Calculated properties

HfSeS (No. 164) by HSE -> calculated band gap 1.1 eV
potassium β-alumina (KAl11O17) by HSE -> calculated least direct gap 6.73 eV
KPtGa6 (101) surface (No. 123) by GGA-PBEsol -> work function 3.2 eV
BeSiO3 (No. 72), nickel interstitial (Ni_i) by the study of a defect (r2SCAN, against HSE06's band edges) -> defect's formation energy in mid-gap, under the growth that favours it 3.02 eV, mid-gap cost of interstitial Ni from its element 3.02 eV
BaCd18Zn17Se36 (P-4m2) by HSEsol -> density 5.53 g/cm³, energy above competing phases 34 meV/atom
TlLaSe2 (No. 166), neutral vacant selenium site (VSe), Se-rich by r²SCAN -> defect formation energy 4.4 eV
Sr4GeTe2 (No. 9) by HSE -> calculated least direct gap 1.37 eV, calculated band gap with spin-orbit coupling 1.23 eV
MgTe (F-43m) by HSE -> calculated band gap 3.3 eV; vs lab value: band gap 3.5 eV (quoted in the Experimental column of Table 1)
Ca3YbLu2Nb2O12 (P1) by r²SCAN -> shear modulus 86 GPa, Young's modulus 219 GPa
α-magnesium sesquicarbide by r2SCAN, without spin-orbit coupling, over all directions -> mean electron mass 0.56 m_e
CaMg9Si10As20 (C2) by r²SCAN -> energy of formation -0.4 eV/atom
AlV3O9 (P-6c2) by r2SCAN+U -> density 2.52 g/cm³